Se2 W1, Nb incorporated on the W sublattice in a sheet, 25% Nb doping
functional: r²SCAN
vacuum work function: 5.50 eV

Hg1 Mg3 S3 Se1 in Pm, no. 6, neutral Hg vacancy, 32-atom cell, μi = μi(pure element)
functional: PET-OMat-S (machine-learned potential)
formation energy E_f: 2.01 eV

delta′-NbN in P63/mmc
functional: r²SCAN
lattice constant a: 2.926 Å
lattice constant c: 5.847 Å
mass per unit volume: 8.189 g/cm3
nearest-neighbor distance averaged over all atoms: 2.234 Å
minimum distance between any two atoms: 2.234 Å
expt.: a = 2.965, c = 5.535 Å (δ', hexagonal); NbN (fcc, Fm-3m): density = 8.47 g/cm³

β-Ga2O3 in C2/m, (100) surface, 11.9 Å film
functional: PBE+D3(BJ)
remark: doubtful: it includes the strain energy of another functional's geometry
surface energy per unit area: 0.85 J/m^2

ferroelectric LiTaO3 in R3c, no. 161, W incorporated on the Ta sublattice, 1-in-8 replacement
functional: RPBE
remark: doubtful: it includes the strain energy of another functional's geometry
substitution energy: 3.53 eV

H3 Na1 Zn1 in Pm-3m, no. 221
functional: PBEsol
density of states within about 0.4 eV of the Fermi energy: 0.061 states/eV per atom

Al2 Mg1 O4 in Imma, no. 74, Si incorporated on the Al sublattice (6-fold site), 1-in-8 replacement
functional: MACE-MPA-0 (machine-learned potential)
substitution energy: 2.91 eV

Al1 As1 Ga1 N1(11-20) surface in P3m1, no. 156, slab thickness = 3.6 Å
functional: PBE
computed bandgap: 2.28 eV

SiGe in Cm, P substituting for Si (site 3 of 5), 1 in 15
functional: PBE
lattice constant a: 13.12 Å
b-axis length: 3.973 Å
lattice constant c: 9.665 Å
mean distance between the dopant and its 4 nearest neighbours: 2.390 Å
relative variation of the volume per atom: -0.579 %

Al1 As1 Ga2 Sb2 in Imm2, no. 44
functional: PBE
lowest q = 0 optical phonon frequency ν_opt (minus sign if imaginary): 51.59 cm-1

Ni2SiO4 spinel
functional: LDA
average volume per atom: 8.9 A^3/atom
expt.: volume = 9.30 Å³/atom (296 K, diffraction)

Ga1 In1 P1 Sb1(11-20) surface in R3m, no. 160, slab thickness = 8.6 Å
functional: PBE
computed minimum vertical band gap: 0.849 eV